When beta-potassium sulphate is calculated with BLYP (remark: without LO-TO splitting), the maximum zone-center phonon frequency (no LO-TO splitting) is 1087 cm^-1. When it is measured, the highest zone-centre phonon is 1146 cm⁻¹ (powder, Raman).

When ε-iron monosilicide is calculated with optB86b-vdW (remark: without LO-TO splitting), the maximum zone-center phonon frequency (no LO-TO splitting) is 470 cm^-1. When it is measured, the highest zone-centre phonon is 466 cm⁻¹ (cubic, single crystal, 20 K, infrared reflectivity with Kramers-Kronig analysis).

When B1 sodium bromide is calculated with BEEF-vdW (remark: without LO-TO splitting), the maximum zone-center phonon frequency (no LO-TO splitting) is 128 cm^-1. When NaBr (Fm-3m) is measured, the highest zone-centre phonon is 135 cm⁻¹ (film, far-infrared transmission).

When CuFeS2 in I-42d is calculated with optB86b-vdW (remark: without LO-TO splitting), the maximum zone-center phonon frequency (no LO-TO splitting) is 371 cm^-1.

When NiO in Fm-3m is calculated with PBE+U (remark: without LO-TO splitting), the maximum zone-center phonon frequency (no LO-TO splitting) is 349 cm^-1. In the lab, it shows a highest zone-centre phonon of 399 cm⁻¹ (at room temperature, by infrared reflectivity, on a single crystal).

When holmium orthophosphate in I41/amd is calculated with rVV10 (remark: without LO-TO splitting), the maximum zone-center phonon frequency (no LO-TO splitting) is 995 cm^-1. Experiment gives it a highest zone-centre phonon of 1057 cm⁻¹ (Raman).

When BiCu3S3 in P212121 is calculated with MS2 (remark: it relaxed far from the starting structure; without LO-TO splitting), the maximum zone-center phonon frequency (no LO-TO splitting) is 351 cm^-1. As measured, BiCu3S3 (P212121) has a highest zone-centre phonon of 331 cm⁻¹ (film, Raman).

We ran r²SCAN+U, harmonic on RbCoF3 in Pm-3m (remark: without LO-TO splitting) and found that its maximum zone-center phonon frequency (no LO-TO splitting) is 393 cm^-1. As measured, RbCoF3 (Pm-3m) has a highest zone-centre phonon of 372.6 cm⁻¹ (infrared reflectivity fit).